{"formula": "rock-salt InAs", "sg": "#225", "case": "at 1 GPa", "xc": "LAK", "mean atomic volume [Å3/atom]": 23.9, "lab value": "InAs (F-43m) at ambient pressure: volume = 27.79 Å³/atom (diffraction)"}
{"formula": "Sn3HfSe8", "sg": "#164", "case": "with the lattice vectors of VSn3Se8", "xc": "rev-vdW-DF2", "DOS near EF (about ±0.4 eV) [states/eV per atom]": 0.260}
{"formula": "Zn5MgSe2Te4", "sg": "#156", "xc": "AM05", "effective mass of electrons [m₀]": 0.11}
{"formula": "Au5CaSi2", "sg": "#71", "case": "+0.5% uniaxial strain parallel to [010]", "xc": "r²SCAN", "maximum first-shell bond length around calcium [Å]": 3.842, "average lateral strain [%]": -0.185}